DFT results

With DFT-PBE, we obtain for the thorium telluride ThTe in Fm-3m a cell volume per atom of 31.5 Å^3/atom. When ThTe (Pm-3m) is measured, the volume is 27.96 Å³/atom (diffraction).